First-principles data

compound, symmetry, case, theory, remark, result, experimental value
ilmenite-type zinc metagermanate, -, -, DFT (r2SCAN), without LO-TO splitting, highest zone-center phonon frequency 708 cm-1, -
La3Y3Zn3AlSn2, Imm2, -, DFT (r2SCAN), without LO-TO splitting, highest zone-center phonon frequency 232 cm-1, -
Rb2Na4Ag2SO3, Pm, -, DFT-PBEsol, -, formation energy -0.94 eV/atom, -
Zr2GaN, R-3m, -, DFT (LDA), without LO-TO splitting, highest zone-center phonon frequency 539 cm-1, -
Na2Au2Ba2TeSe3, P1, -, hybrid DFT (HSE06), doubtful: it includes the strain energy of another functional's geometry, energy of mixing from NaAuBaSe2 and NaAuBaTe2 in the P2/c structure 5.840 meV/atom, -
Hf2Zr2Al3, P6/mmm, -, DFT-PBEsol, -, formation energy -0.42 eV/atom, -
fcc aluminum, -, uniaxially strained by -2.4% along [111], LAK, -, "density of states within about 0.2 eV of the Fermi level 0.332 states/eV per atom; mean Fermi velocity 15.67 10⁵ m/s; Drude plasma energy (mean over directions) 12.38 eV; Drude plasma energy (in the basal plane) 12.54 eV; Drude plasma energy (along c) 12.05 eV; resistivity times mean free path, ρλ (mean over directions) 5.478 10⁻¹⁶ Ω m²", "unstrained Al (Fm-3m): plasma energy 15 eV, product of resistivity and mean free path 7.6 10⁻¹⁶ Ω m² (single crystal, by Fuchs' model, residual resistivity against thickness)"
NaAg4Br5, I4/mmm, on the lattice of NaAg4Cl5, EV93, -, calculated band gap 1.61 eV, -
CsCaAs, P4/nmm, -, PET-OMAD-S (machine-learned potential), -, lowest optical phonon at the zone centre (negative if imaginary) 43.95 cm⁻¹, -
YCo, Cmcm, same cell size and shape as YGe, optB88-vdW+SOC, -, calculated band gap 0.00 eV, -
Rb2PdCuF6, Fm-3m, same cell size and shape as Rb2PdAgF6, PBEsol+SOC, -, net magnetic moment 0.00 μB/atom, -
BaNi2Si2N, I4/mmm, -, DFT-PBEsol, -, volume 15.2 Å³/atom, -
DyYV2O8, I-4m2, -, hybrid DFT (HSE06), -, calculated band gap 3.99 eV, -
Hf4ZnSnC2, P-6m2, -, WC, -, density of states within about 0.2 eV of the Fermi level 0.453 states/eV per atom, -
SiN2, Pa-3, uniaxially strained by +2% along [111], hybrid DFT (HSE06), -, calculated band gap 6.37 eV, -
Fe6SnSi, P4/mmm, -, DFT (r2SCAN), doubtful: it relaxed to a cell whose proportions differ from the given one's by over 8%, transverse speed of sound in a polycrystal 1.989 km/s; elastic Debye temperature 288.4 K, -
fluorite-type platinum dialuminide, Fm-3m, uniaxially strained by +2.4% along [111], DFT (r2SCAN), -, lowest optical phonon at the zone centre (negative if imaginary) 226.8 cm⁻¹, -
InAuI2, C2/m, uniaxially strained by -0.5% along [100], hybrid DFT (HSE06), -, volume 42.3 Å³/atom, -
InPdAu6, I4/mmm, -, LDA (VWN), -, density of states within about 0.2 eV of the Fermi level 0.320 states/eV per atom, -
ScLiSe2, P-3m1, -, DFT-PBEsol, -, long-wavelength refractive index (mean over directions) 3.005, -
HfPdGe, P-6m2, -, RPA@r2SCAN, -, formation energy -0.75 eV/atom, -
BaMnGa2Ge, P4/mmm, -, DFT-PBEsol, -, bulk modulus 83 GPa, -
GeS2 (germanium(IV) sulfide), Pna21, -, DFT-PBEsol, -, mean electronic relative permittivity 6.385; long-wavelength refractive index (mean over directions) 2.527, GeS2 (amorphous): refractive index 2.1635 (at 532 nm)
TaRu3Al2, Cmmm, -, DFT-PBEsol, -, volume 14.0 Å³/atom, -
4H-SnS2, P63mc, +0.75% shear strain between [1-100] and [11-20], optB88-vdW, -, calculated smallest direct gap 1.138 eV, "unstrained SnS2 (CdI2 type, P-3m1): smallest direct gap 2.88 eV (single crystal, forbidden direct transitions, optical absorption)"
InAlPSb, R3m, on the lattice of InAlAsSb, DFT-PBEsol, -, lowest optical phonon at the zone centre (negative if imaginary) 36.47 cm⁻¹, -
VN2S6, R3, +1.5% biaxial strain parallel to (0001), rVV10, -, "density of states within about 0.2 eV of the Fermi level 0.422 states/eV per atom; energy relative to the unstrained cell 3.308 meV/atom; mean in-plane stress, positive in tension 1.988 GPa", -
La6As2SbBi3, C2/m, under 1.5 GPa, hybrid DFT (HSE06), -, calculated band gap 0.00 eV, -
BaCa3Te4, P4/mmm, at 2 GPa, r2SCAN+SOC, -, volume 34.0 Å³/atom, -
FeCu2Al4, I4/mmm, -, HSE03, -, density of states within about 0.2 eV of the Fermi level 0.387 states/eV per atom, -
SrLaPt2Sb2, P-3m1, -, hybrid DFT (HSE06), -, bulk modulus 78 GPa, -
ZrSnO4, I41md, -, DFT (r2SCAN), -, calculated band gap 3.01 eV, -